First-principles data

1. CaSnTe2 [R-3m]: hybrid DFT (HSE06) calculated minimum vertical gap between the valence and conduction bands 1.52 eV, calculated band gap with SOC 1.32 eV
2. Hg6SiAs2Te2F6 [P3m1]: r2SCAN+rVV10 calculated minimum vertical gap between the valence and conduction bands 2.43 eV
3. gallium monotelluride [R3m]: HSE06+D3 calculated minimum vertical gap between the valence and conduction bands 1.33 eV, calculated band gap with SOC 0.54 eV, density 5.71 g cm⁻³, formation energy with respect to competing phases 6 meV atom⁻¹; vs experimental value: GaTe (C2/m): band gap = 1.65 eV (micro-photoluminescence); GaTe (P63/mmc): smallest direct gap = 1.45 eV (film, optical transmission); GaTe (monoclinic, C2/m): density = 5.44 g/cm³
4. CsNO3 [R3m]: HSEsol calculated minimum vertical gap between the valence and conduction bands 5.36 eV, calculated band gap with SOC 5.36 eV, density 3.16 g cm⁻³, formation energy with respect to competing phases -156 meV atom⁻¹; vs experimental value: CsNO3 (P31): density = 3.66 g/cm³ (298 K)
5. Li2MgSiTe3Se [Pc]: hybrid DFT (HSE06) calculated minimum vertical gap between the valence and conduction bands 2.81 eV, calculated band gap with SOC 2.54 eV
6. CaCdS2 [R-3m]: hybrid DFT (HSE06) calculated minimum vertical gap between the valence and conduction bands 3.66 eV, calculated band gap with SOC 3.44 eV
7. TlScTe2 [R-3m]: hybrid DFT (HSE06) calculated minimum vertical gap between the valence and conduction bands 1.08 eV, calculated band gap with SOC 0.35 eV
8. CuC12As4N12F31 [P1]: HSE06+D3 calculated minimum vertical gap between the valence and conduction bands 2.86 eV, density 2.58 g cm⁻³
9. Zr2GeO6 [P321]: hybrid DFT (HSE06) calculated minimum vertical gap between the valence and conduction bands 5.15 eV
10. KTbS2 [R-3m]: hybrid DFT (HSE06) (remark: 4f levels left out) calculated minimum vertical gap between the valence and conduction bands 3.95 eV
11. Lu2Ni2O7 [Fd-3m]: hybrid DFT (HSE06) calculated minimum vertical gap between the valence and conduction bands 1.86 eV
12. Nb4Co5Sb5 [I-4]: hybrid DFT (HSE06) calculated minimum vertical gap between the valence and conduction bands 1.81 eV
13. Ba2Ti2Si3O12 [P213]: hybrid DFT (HSE06) calculated minimum vertical gap between the valence and conduction bands 4.83 eV, calculated band gap with SOC 4.81 eV, density 4.31 g cm⁻³, formation energy with respect to competing phases 39 meV atom⁻¹
14. HfZrO4 [C2/m]: hybrid DFT (HSE06) calculated minimum vertical gap between the valence and conduction bands 6.02 eV
15. MgTe [Fm-3m]: hybrid DFT (HSE06) calculated minimum vertical gap between the valence and conduction bands 3.10 eV, calculated band gap with SOC 0.78 eV; vs experimental value: MgTe (F-43m): band gap = 3.5 eV (quoted in the Experimental column of Table 1), band gap = 3.6 eV
16. Si6P2S9 [P-43m]: hybrid DFT (HSE06) calculated minimum vertical gap between the valence and conduction bands 3.20 eV, density 1.79 g cm⁻³, formation energy with respect to competing phases 49 meV atom⁻¹
17. low-temperature 4H-strontium manganese trioxide: hybrid DFT (HSE06) calculated minimum vertical gap between the valence and conduction bands 3.64 eV, density 5.46 g cm⁻³, formation energy with respect to competing phases -21 meV atom⁻¹; vs experimental value: SrMnO3 (4H hexagonal perovskite, P63/mmc): band gap = 2.5 eV (film, UV-Vis transmission)
18. PaHfO4 [P2/c]: hybrid DFT (HSE06) calculated minimum vertical gap between the valence and conduction bands 2.68 eV
19. B4O3N2 [Cmcm]: hybrid DFT (HSE06) calculated minimum vertical gap between the valence and conduction bands 6.45 eV
20. BaLuHO2 [P1]: DFT (r2SCAN) calculated minimum vertical gap between the valence and conduction bands 4.11 eV
21. Rb3Ga13As10 [Pm-3]: hybrid DFT (HSE06) calculated minimum vertical gap between the valence and conduction bands 0.23 eV
22. Ba2Sb2O5 [Pnma]: hybrid DFT (HSE06) calculated minimum vertical gap between the valence and conduction bands 3.38 eV, calculated band gap with SOC 3.37 eV
23. Tl2Zn3S4 [Ibam]: hybrid DFT (HSE06) calculated minimum vertical gap between the valence and conduction bands 2.32 eV, calculated band gap with SOC 2.09 eV
24. ZnBeTe2 [I-42d]: hybrid DFT (HSE06) calculated minimum vertical gap between the valence and conduction bands 2.85 eV, calculated band gap with SOC 2.46 eV, density 5.38 g cm⁻³, formation energy with respect to competing phases 11 meV atom⁻¹